- Be2Fe(PO4)2 (P-3), double counting: following, kelvin: 600: PBEsol+DMFT at 600 K relative DMFT spectral weight of the magnetic ions at the poorer gap edge (taken as 0 for no gap or a gap set by a wide band) 97 %
- CoO₆RuSr₂ (C2/m): r2SCAN+rVV10 enthalpy of formation -2.1 eV atom⁻¹
- Be₂Re (Fd3̄m): DFT (r2SCAN) ρ_calc 11.61 g/cm3, energy above the convex hull of competing phases 12 meV atom⁻¹, cohesive energy 5.44 eV atom⁻¹, N(EF) 0.33 per eV per atom; vs measured: Be2Re (P63/mmc): density = 11.632 g/cm³ (X-ray density)
- K3Sb (P63/m): DFT-PBE volume per atom 53 Å3/atom; vs measured: K3Sb (Fm-3m): volume = 38.29 Å³/atom (diffraction)
- AlB2-type B₂Ta (P6/mmm): DFT (r2SCAN) ρ_calc 12.30 g/cm3, energy above the convex hull of competing phases 64 meV atom⁻¹, cohesive energy 7.46 eV atom⁻¹, N(EF) 0.31 per eV per atom; vs measured: density = 12.54 g/cm³ (hexagonal, theoretical density from lattice), cohesive energy = 502.9 kcal/mol (derived from formation enthalpy at 298 K)
- N₄O₃S₄ (Fmm2): r2SCAN+D4 ρ_calc 2.08 g/cm3, energy above the convex hull of competing phases 655 meV atom⁻¹
- Rb2PdClF3 (P1): DFT (r2SCAN) net spin moment 0.0 Bohr magnetons per atom
- KO₃Ru (P6₃/mmc): DFT (r2SCAN) enthalpy of formation -1.4 eV atom⁻¹
- Br₆TeTl₂ (Fm3̄m): DFT-PBE volume per atom 36 Å3/atom; vs measured: Br6TeTl2 (P4/mnc): volume = 33.10 Å³/atom (diffraction)
- BiKO₂ (P3₁21): DFT (r2SCAN) ρ_calc 6.56 g/cm3, energy above the convex hull of competing phases 120 meV atom⁻¹, cohesive energy 3.58 eV atom⁻¹
- Al₂BeO₄ (Fd3̄m): DFT (r2SCAN) enthalpy of formation -3.2 eV atom⁻¹; vs measured: Al2BeO4 (Pnma): formation enthalpy = -3.3923 eV/atom (298 K)
- AgCl₂Co (P3̄m1): r2SCAN+rVV10 net spin moment 0.0 Bohr magnetons per atom
- CoMoO₅P (C2/c): r2SCAN+U site magnetic moment (max.) 2.61 Bohr magnetons, net magnetization 0.00 T, energy of the lowest non-ferromagnetic order relative to the ferromagnetic state -35.7 meV per magnetic atom
- TlCl3 (C2/m): r2SCAN+rVV10 enthalpy of formation -0.9 eV atom⁻¹; vs measured: formation enthalpy = -0.8164 eV/atom (monoclinic, 298 K)
- Ba₃MnO₉Ru₂ (P3̄m1): r2SCAN+U ρ_calc 6.77 g/cm3, energy above the convex hull of competing phases -24 meV atom⁻¹
- orthorhombic CuLa₂O₄: DFT (r2SCAN) net spin moment 0.0 Bohr magnetons per atom
- B2 CdSc: DFT-PBE net spin moment 0.0 Bohr magnetons per atom
- HoNiSe (P6₃/mmc): DFT (r2SCAN) ρ_calc 9.45 g/cm3, energy above the convex hull of competing phases 294 meV atom⁻¹, N(EF) 0.44 per eV per atom
- SmIrIn (P-62m): DFT (r2SCAN) (remark: 4f moments left out) net spin moment 0.0 Bohr magnetons per atom
- Ca₇Cl₂Se₆ (Fm3̄m): r2SCAN+rVV10 volume per atom 26 Å3/atom
- BaF₄Mg (Cmcm): hybrid DFT (HSE06) calculated Eg^dir 9.41 eV; vs measured: BaF4Mg (Cmc21): optical gap = 9.5 eV (absorption onset from transmission and excitation spectra)
- Na3CuSeCl2 (P4/nmm): hybrid DFT (HSE06) calculated Eg^dir 1.85 eV
- MnTiBr4 (P-3m1): r2SCAN+rVV10 net spin moment 0.0 Bohr magnetons per atom
- Li₂S₂Ti (P3̄m1), double counting: following, kelvin: 600: PBEsol+DMFT at 600 K share of the density of states projected onto magnetic ions at the poorer edge of that gap 89 %